Computed values

[rVV10] TaW7 (Im-3m): average volume per atom = 16.6 Å³/atom
[DFT-LDA] white tin (tin), biaxial ε_∥ = -1.6%, (001) plane: N(E) within ~0.2 eV of E_F = 0.453 states/eV per atom, average band velocity magnitude at E_F = 12.91 10⁵ m/s
[GGA-PBEsol] AlB2-type NbB2 (P6/mmm), -1% biaxial strain in the (11-20) plane: N(E) within ~0.2 eV of E_F = 0.327 states/eV per atom, average band velocity magnitude at E_F = 8.369 10⁵ m/s, direction-averaged Drude plasma frequency = 8.595 eV, bulk resistivity × MFP, directional mean = 6.069 10⁻¹⁶ Ω m², strain energy per atom = 3.828 meV atom⁻¹, half-trace of the in-plane stress tensor (compression negative) = -6.875 GPa
[PBE+U] MgZn2O3 (I-4m2): CBM effective mass = 0.25 m₀
[GGA-PBEsol] CuAl (Pmma): electrical resistivity at 300 K = 6.5 μΩ-cm [observed: CuAl (C2/m): resistivity 8.7 μΩ cm (295 K)]
[r²SCAN] lithium cyanamide (I4/mmm), +2% uniaxial strain parallel to [001]: theoretical minimum direct band gap = 4.125 eV
[GGA-PBEsol] K2PdBr4 (P4/mmm): theoretical bandgap energy = 1.15 eV [observed: optical gap 1.82 eV (single crystal, 8 K, optical absorption)]
[LDA (VWN)] PdIr3 (Pm-3m) (remark: doubtful: it includes the strain energy of another functional's geometry): enthalpy of mixing ΔH_mix with respect to pure Fm-3m palladium and Fm-3m iridium = 170.7 meV atom⁻¹
[GGA-PBEsol] Nb3CN2 (I4/mmm): heat of formation = -1.00 eV per atom
[r²SCAN] NiAs-type nickel(II) sulfide, at 15 GPa: average volume per atom = 12.1 Å³/atom [observed: NiS (P63/mmc) at ambient pressure: volume 13.60 Å³/atom (diffraction)]
[r²SCAN] α-calcium: average volume per atom = 43.1 Å³/atom [observed: volume 43.34 Å³/atom (diffraction)]
[GGA-PBEsol] RuNiAl2 (P4/mmm): average volume per atom = 12.5 Å³/atom
[GGA-PBEsol] MgHgZnTe3 (P3m1): harmonic mean of the directional hole effective masses = 0.114 m₀, Voigt–Reuss–Hill shear modulus = 14.88 GPa, Hill Young's modulus E_H = 39.91 GPa, elastic stiffness coefficient c11 = 64.77 GPa, elastic stiffness coefficient c12 = 30.29 GPa
[PET-OMAD-S (machine-learned potential)] 2H-silicon carbide: elastic stiffness coefficient c44 = 155.6 GPa, ν_H = 0.161, Vickers hardness H_V from an empirical formula = 28.11 GPa, polycrystalline P-wave velocity = 11.97 km s⁻¹, transverse acoustic velocity v_T in polycrystalline form = 7.610 km s⁻¹, θ_D from the mean sound velocity = 1143 K [observed: SiC (3C, F-43m): Debye temperature 1200 K (quoted as acoustic-phonon Debye temperature, approximate); SiC (alpha, P63mc): Knoop hardness 2480 kgf/mm², or 24.32 GPa (abrasive grade, about 98% SiC); SiC (phase not stated): longitudinal speed of sound 12200 m/s (ceramic, density 3.1 g/cm3, acoustic microscopy pulse echo), transverse speed of sound 7.6 km/s (macroscopically isotropic); SiC (α, wurtzite, P63mc): Poisson's ratio 0.16]
[GGA-PBEsol] RuIrGeV (P4mm): elastic stiffness coefficient c13 = 215.7 GPa, elastic stiffness coefficient c33 = 332.0 GPa, elastic stiffness coefficient c44 = 71.92 GPa, direction-averaged Drude plasma frequency = 5.893 eV, bare in-plane plasma frequency ω_p,ab = 5.833 eV, free-carrier plasma energy in the c direction = 6.011 eV
[PET-OMAD-S (machine-learned potential)] rhombohedral potassium niobate (R3m): average volume per atom = 12.9 Å³/atom [observed: KNbO3 (P4mm): volume 12.98 Å³/atom (diffraction)]